- LaOSbZn [R-3m, No. 166]: hybrid DFT (HSE06) calculated energy band gap 0.9 eV
- silver gallium ditelluride [I-42d, No. 122]: QSGW calculated energy band gap 1.6 eV; vs experiment: band gap 1.32 eV (chalcopyrite, 300 K)
- Al3BaLiN4 [P-1, No. 2]: hybrid DFT (HSE06) calculated energy band gap 3.7 eV
- LiMoO8VZn2 [R3, No. 146]: DFT (r2SCAN) calculated energy band gap 3.5 eV
- lutetium scandium oxide [P63cm, No. 185]: r2SCAN0 calculated energy band gap 5.8 eV
- Al4AuCu5Ga2O12 [P2/m, No. 10]: DFT (r2SCAN) calculated energy band gap 1.8 eV
- Cs2MgSe4Sn [I-42m, No. 121]: hybrid DFT (HSE06) calculated energy band gap 2.9 eV
- Nb3O20Ta5 [C2/m, No. 12]: DFT (r2SCAN) calculated energy band gap 2.1 eV
- NaS24Sc12Zr9 [P-62m, No. 189]: r2SCAN+rVV10 calculated energy band gap 0.0 eV
- Ti2Co2Ga10H [I4mm], no spin: DFT (r2SCAN) calculated energy band gap 0.0 eV
- germanium(IV) oxide [Fddd, No. 70]: hybrid DFT (HSE06) calculated energy band gap 5.2 eV; vs experiment: GeO2 (rutile, P42/mnm): optical gap 5.35 eV (direct-allowed transition)
- Mo6O16Rb2Zn3 [P-3m1, No. 164]: hybrid DFT (HSE06) calculated energy band gap 2.8 eV
- Ac11Cr4N20Th [P4, No. 75]: DFT (r2SCAN) calculated energy band gap 0.0 eV
- CuNi9O10 [P-1, No. 2]: r2SCAN+U calculated energy band gap 0.7 eV
- tripotassium hexafluorocuprate [P21/c, No. 14]: DFT (r2SCAN) calculated energy band gap 2.3 eV
- Br2I3NaSn2 [Cmcm, No. 63]: DD-RSH-CAM with spin-orbit coupling calculated energy band gap 2.3 eV
- Al4Co5Si [P4/mmm, No. 123]: DFT (r2SCAN) calculated energy band gap 0.0 eV
- AlBiO6W [P21/c, No. 14]: DD-r2SCANH with spin-orbit coupling calculated energy band gap 4.2 eV
- Bi12O36Sc10SrZr [P1, No. 1]: r2SCANh calculated energy band gap 3.5 eV
- Ba3SbTe [P3m1]: r2SCAN+rVV10 calculated energy band gap 0.3 eV
- O14P8W [R-3m, No. 166]: DFT (r2SCAN) calculated energy band gap 3.2 eV
- CCl8Zr3 [Fmmm, No. 69]: DFT (r2SCAN) calculated energy band gap 2.1 eV
- BRe3 [P6322, No. 182]: DFT (r2SCAN) calculated energy band gap 0.0 eV; vs experiment: BRe3 (Cmcm): band gap 0 eV (a metal, no gap)
- Ga4HLa4 [Cm, No. 8]: DFT (r2SCAN) calculated energy band gap 0.0 eV
- α-Al4C4Si: DFT (r2SCAN) calculated energy band gap 1.5 eV; vs experiment: band gap 2.5 eV (hexagonal wurtzite-type Al4C4Si, phase modulated spectroscopic ellipsometry)
- Ba4MoNi4O28P7 [P1, No. 1]: r2SCAN+U calculated energy band gap 1.8 eV
- B4Ga2Mo2Ta [Pmma, No. 51]: DFT (r2SCAN) calculated energy band gap 0.0 eV
- Al2AsMo2O12 [C2/c, No. 15]: PBE0 calculated energy band gap 1.5 eV
- AsRhSe [P21, No. 4]: hybrid DFT (HSE06) calculated energy band gap 1.1 eV
- Sc2Zr6C7 [Fm-3m]: DFT (r2SCAN) calculated energy band gap 0.0 eV
- La2O5V [Pnma, No. 62]: hybrid DFT (HSE06) calculated energy band gap 2.9 eV
- BBe4CuTe6 [C222, No. 21]: hybrid DFT (HSE06) calculated energy band gap 2.0 eV